DFT-PBEsol predicts that the N_{O} defect (site 1 of 2) in rhombohedral La2NaO6Ta (space group R3) (1 of 24 replaced) has a net magnetic moment of the simulation cell (spin only) of 1 Bohr magnetons and a maximum spin magnetic moment on a single atom of 0.610 Bohr magnetons.

DFT (r2SCAN) gives the Hf_{Ti} defect in tetragonal Au2Ti (space group I4/mmm) (1 of 9 replaced) a unit cell dimension a of 3.450 Å, a lattice constant c of 8.599 Å, a ⟨d_NN⟩ (dopant site, 10-fold coordination) of 2.847 Å and a volume change per atom of 1.118 %.

hybrid DFT (HSE06) gives the V_{Pd}⁰ defect in rhombohedral Ba2PdSe (space group R-3m) (28-atom supercell, referenced to the pure elements) (remark: doubtful: it includes the strain energy of another functional's geometry) a defect formation energy of 1.06 eV.

WC predicts that trigonal NiTi (space group P31m) has a DOS within ~0.4 eV of E_F of 1.105 states/eV per atom, a degree of spin polarisation around E_F of 9.18 % and a maximum spin magnetic moment on a single atom of 0.297 Bohr magnetons.

DSH gives tetragonal CdGa2O4 (space group P-42m) a calculated max. energy gap near E_F of 4.650 eV and a calculated HOMO-LUMO gap of 4.650 eV. In the lab, CdGa2O4 (Fd-3m) shows a band gap of 3.5 eV (powder, diffuse reflectance).

DFT-PBEsol predicts that the Cd_{In} defect in orthorhombic BrIn (space group Cmcm) (1 of 12 replaced) has a unit cell dimension a of 4.543 Å, a unit-cell parameter b of 12.00 Å, a lattice constant c of 4.333 Å, a ⟨d_NN⟩ (dopant site, 9-fold coordination) of 3.280 Å and a volume change per atom of -2.444 %.

hybrid DFT (HSE06) gives the Ti_{i}⁰ defect in tetragonal MgO8Ti4 (space group I-4m2) (26-atom supercell, referenced to the pure elements) (remark: doubtful: it includes the strain energy of another functional's geometry) a defect formation energy of -0.81 eV.

vdW-DF2 gives monoclinic Au2Ni4Sn7 (100) (space group C2/m) (film thickness 13.2 Å) (remark: doubtful: it includes the strain energy of another functional's geometry) a surface energy of 0.47 J/m^2.

DFT (r2SCAN) predicts that FeB-type LaSi (001) (space group Pnma) (film thickness 9.0 Å) has a ⟨d_NN⟩ of 2.777 Å, a z_max − z_min of the slab's atomic positions of 7.489 Å and a minimum nearest-neighbour distance of 2.461 Å.

hybrid DFT (HSE06) predicts that trigonal Al4AsSb3 (11-20) (space group P3m1) (film thickness 8.5 Å) has a calculated band gap E_g of 1.88 eV.

PET-OMat-S+D3(BJ) (machine-learned potential) gives the V_{Mg}⁰ defect in orthorhombic CaMgPSbSr (space group Cmc21) (30-atom supercell, referenced to the pure elements) a defect formation energy of 2.45 eV.

DFT-PBEsol predicts that hexagonal Ge3NiY2 (space group P6/mmm) has a formation energy per atom of -0.82 eV atom⁻¹.

hybrid DFT (HSE06) predicts that orthorhombic Au2Mg3Y2 (space group Cmmm) has a DOS within ~0.4 eV of E_F of 0.441 states/eV per atom.

DFT-PBEsol predicts that P substituting for S (site 3 of 3) in TiSnS2Se2 (space group Cm) (1 in 12) has a DOS within ~0.4 eV of E_F of 0.317 states/eV per atom.

PBEsol+SOC predicts that monoclinic Pb3SSe2 (010) (space group P21/m) (film thickness 8.5 Å) (remark: doubtful: it includes the strain energy of another functional's geometry) has a surface energy of 0.36 J/m^2.

OFR2 gives a (001) thin film of AuCu8Ni2 (approximately 11 Å thick, indexed in the ordered unit cell, with Pt on the outermost Cu sites) a calculated band gap E_g of 0.00 eV.